Benchmark for Pb3Cr2(PO4)4 (P21/c)

Volume
- calculated, r²SCAN+U: 13.42 Å³/atom
- lab: 13.24 Å³/atom (293 K, diffraction)